Computed values

formula & space group & measured & functional & volume [Å3/atom] \\
\hline
Ta2O5 & Pbam & Ta2O5 (Pmmm): volume 12.73 Å³/atom (diffraction) & GGA-PBE & 18.0 \\
Co$_4$GeSi$_3$ & Pm & - & PET-OMat-S (machine-learned potential) & 12.1 \\
hexagonal GST124 & R$\bar{3}$m & - & GGA-PBE & 30.4 \\
GeSnO4 & Pmn21 & - & GGA-PBEsol & 10.8 \\